Computed values

With PW91, we obtain for the (100) MoWNbSi6 surface in Fmm2 (9.1 Å film) a DOS within ~0.2 eV of EF of 0.563 states/eV per atom.
Calculations on the (11-20) Cu4NaSb2 surface in R-3m (6.4 Å film) with PBE yield a DOS within ~0.2 eV of EF of 0.361 states/eV per atom.
Calculations on a substitutional lead impurity at the antimony site (next to 3 S and 3 Te) in GeSb2S2Te2 in R3m (1 in 8) with PET-OMat-S (machine-learned potential) (remark: doubtful: it includes the strain energy of another functional's geometry) yield a substitution energy of -0.68 eV.
With PBEsol, we obtain for Cd substituting for Ag in LaAg2 in Imma (1 in 16) a substitution energy of -0.12 eV.
Calculations on a substitutional carbon impurity at the oxygen site in Os2CsO6 in I4_1/amd (1 in 24) with r2SCAN yield a length of lattice vector a of 7.192 angstrom, a c-axis lattice parameter of 10.19 angstrom, an average bond length at the dopant site (2 nearest neighbors) of 1.797 angstrom and a relative change in volume per atom of 0.818 %.
Calculations on Nb3Ir in Pm-3n with r2SCAN yield a DOS within ~0.4 eV of EF of 0.668 states/eV per atom.
Calculations on an isolated sheet of InS (indium(II) sulfide) in R3m (1 layer) with HSE06@PBE yield a calculated minimum direct band gap of 2.719 eV. In experiments on bulk InS (Pnnm), the smallest direct gap is 2.45 eV (single crystal, 290 K, electroreflectance).
With optB88-vdW, we obtain for a sheet of 3R-NbS2 in R3m (5 layers) a work function φ of 6.36 eV.
Calculations on rutile titanium(IV) oxide with PBE+U yield a calculated max. energy gap near EF of 2.169 eV and a calculated HOMO-LUMO gap of 2.169 eV. Experimentally, it has a band gap of 3.0 eV (rutile).
Calculations on SbNbS4 in P-6m2 with PBE+D3(BJ) yield a compression modulus of 46 GPa.
Calculations on a substitutional boron impurity at the carbon site in InZr2C MAX phase (1 in 8) with LAK (remark: doubtful: it includes the strain energy of another functional's geometry) yield a substitution energy of 1.06 eV.
With PBE, we obtain for the (11-20) ordered Ga0.5Al0.5P surface in R3m (5.8 Å film) a surface energy per unit area of 0.87 J m-2.
Calculations on In6P3Sb2As in P31m with PET-OMAD-S+D3(BJ) (machine-learned potential) yield a formation enthalpy of -0.06 eV atom⁻¹.
Calculations on a neutral scandium vacancy defect (site 2 of 3) in Sc2YN3 in P-3m1 (36-atom cell, from the pure elements) with PBE yield a formation energy of 9.39 eV.
Calculations on the (110) ordered Sc0.5Al0.5N surface in P4/mmm (4.3 Å film) with r2SCAN yield a VBM depth below vacuum of 3.59 eV.
Calculations on the (001) B19 IrW surface (19.4 Å film) with r2SCAN yield a work function φ of 5.12 eV.
With PBE, we obtain for a (110)-cut slab of AlAs (aluminium arsenide) (about 14 Å thick, with Sb for the outermost As) a CBM depth below vacuum of 4.42 eV.
With optB88-vdW, we obtain for the (0001) surface of Rh2O3 in R-3c (4.6 Å film) (remark: doubtful: the gap is so narrow that the bands may be crossed or inverted) a calculated minimum direct band gap of 0.197 eV. Measurements on bulk Rh2O3 (III, Pbca) find a band gap of 1.2 eV.
Calculations on the (11-20) ordered In0.5Ga0.5P0.5Sb0.5 surface in R3m (8.5 Å film) with PBE+D3 yield a surface energy per unit area of 0.63 J m-2.
With PBE0@PBE, we obtain for a sheet of WMoO6 in Pm (2 layers) a calculated electronic band gap of 2.92 eV.
With r2SCAN, we obtain for SnGeSi2O8 in P1 a mean bond length at the Sn site for 4-fold coordination of 1.944 angstrom.
With SCAN, we obtain for a (11-20)-cut slab of AlB2 (aluminium diboride) (about 8 Å thick, with Mg for the outermost Al) a DOS within ~0.2 eV of EF of 0.194 states/eV per atom.
With MACE-MPA-0 (machine-learned potential), we obtain for ordered Mg0.25Zn0.5Cd0.25O in Pm an average volume per atom of 14.1 Å³ per atom.
Calculations on the (11-20) 2H-silver cobaltite surface in P6_3/mmc (7.2 Å film) with PBE yield a surface energy per unit area of 1.29 J m-2.